First-principles data

Ag₄CaP₂ in #65 / r2SCAN (remark: without LO-TO splitting) / top optical phonon: 395 cm⁻¹
AlLaF₆ in #225 / r2SCAN (remark: without LO-TO splitting) / top optical phonon: 634 cm⁻¹
BaSr2CoSi2O8 in P-3m1 / HSE06 (remark: without LO-TO splitting) / top optical phonon: 1023 cm⁻¹
ZnCdMg₂Te₄ in #8 / r2SCAN (remark: without LO-TO splitting) / top optical phonon: 266 cm⁻¹
NaIrSSe in R3m / PBEsol (remark: without LO-TO splitting) / top optical phonon: 350 cm⁻¹
trigonal elemental selenium in #152, +0.75% uniaxial strain parallel to [11̄00] / r2SCAN+D3(BJ) (remark: doubtful: it relaxed to a cell whose proportions differ from the given one's by over 8%; without LO-TO splitting) / top optical phonon: 235 cm⁻¹ [experiment: unstrained Se (trigonal, P3121): highest zone-centre phonon 237 cm⁻¹ (A1 mode, Raman scattering)]
CdCaK₂Sb₂ in #115, +1.2% uniaxial strain parallel to [100] / HSE06 (remark: without LO-TO splitting) / top optical phonon: 207 cm⁻¹
InBiNa₂S₄ in #10 / PBEsol (remark: without LO-TO splitting) / top optical phonon: 274 cm⁻¹
Ag2LuGaSe2Te2 in C2 / PBEsol (remark: without LO-TO splitting) / top optical phonon: 219 cm⁻¹
Y₂ZnO₄ in #63 / PBEsol (remark: without LO-TO splitting) / top optical phonon: 563 cm⁻¹
AlMgBa₄ in #123 / HSE06 (remark: without LO-TO splitting) / top optical phonon: 162 cm⁻¹
Al₂SrTe₂Se₂ in #30 / r2SCAN (remark: without LO-TO splitting) / top optical phonon: 409 cm⁻¹
KH₃N₃C₃O₃Cl in #160 / MACE-MPA-0 (machine-learned potential) (remark: without LO-TO splitting) / top optical phonon: 3182 cm⁻¹
RhCoTa in #12 / PBEsol (remark: without LO-TO splitting) / top optical phonon: 262 cm⁻¹
L12 Ni₃Pt, (001) plane strained biaxially by +1.5% / MEAM (force field) (remark: without LO-TO splitting) / top optical phonon: 275 cm⁻¹
AlInLi₂SeS₃ in #1, (001) plane strained biaxially by +0.8% / PBEsol (remark: without LO-TO splitting) / top optical phonon: 427 cm⁻¹
In₄PAsSb₂ in #25, (001) plane strained biaxially by +1% / PBEsol (remark: without LO-TO splitting) / top optical phonon: 275 cm⁻¹
scheelite-type calcium tungsten oxide, P = 12 GPa / PBEsol (remark: without LO-TO splitting) / top optical phonon: 929 cm⁻¹ [experiment: CaWO4 (scheelite, I41/a) at ambient pressure: highest zone-centre phonon 912 cm⁻¹ (quoted from earlier observation)]
Pd₅ZnAs in #123 / r2SCAN (remark: without LO-TO splitting) / top optical phonon: 238 cm⁻¹
Ag₃PSe₄ in #215 / AM05 (remark: without LO-TO splitting) / top optical phonon: 348 cm⁻¹
Sn₂Si₃C₃ in #6, (100) biaxial strain, ε_∥ = +1%, ε_⊥ = 0 / PET-MAD-S 1.6 (machine-learned potential) (remark: without LO-TO splitting) / top optical phonon: 1067 cm⁻¹
Ti2WIn in P4/mmm / HSE03+SOC (remark: without LO-TO splitting) / top optical phonon: 297 cm⁻¹
ordered Na₀.₅Li₀.₅S in #187 / BEEF-vdW (remark: without LO-TO splitting) / top optical phonon: 397 cm⁻¹
COTe in #160 / HSE06+D3 (remark: without LO-TO splitting) / top optical phonon: 2035 cm⁻¹
Cu₂SrTe₂ in #139, ε = +2.4% along [100], all other strain components zero / BLYP (remark: without LO-TO splitting) / top optical phonon: 121 cm⁻¹
K₄Na₂PBi in #187 / PET-OMat-S (machine-learned potential) (remark: without LO-TO splitting) / top optical phonon: 164 cm⁻¹
RhBaSbO₆ in #149 / HSE06 (remark: without LO-TO splitting) / top optical phonon: 673 cm⁻¹
ordered HgSi₀.₂₅Ge₀.₇₅ in #160 / r2SCAN (remark: without LO-TO splitting) / top optical phonon: 416 cm⁻¹
AlZr₂N in #166, lattice fixed to that of Zr₂InN / r2SCAN (remark: without LO-TO splitting) / top optical phonon: 477 cm⁻¹
BiHg₃ClI₂ in #6, lattice fixed to that of Cd₃BiClI₂ / r2SCAN (remark: without LO-TO splitting) / top optical phonon: 198 cm⁻¹
Cd₃MgBa₂Ge₄ in #21, (001) plane strained biaxially by -0.5% / PBEsol (remark: without LO-TO splitting) / top optical phonon: 241 cm⁻¹
ScRbO₂ in #129 / PET-OMAD-S (machine-learned potential) (remark: without LO-TO splitting) / top optical phonon: 762 cm⁻¹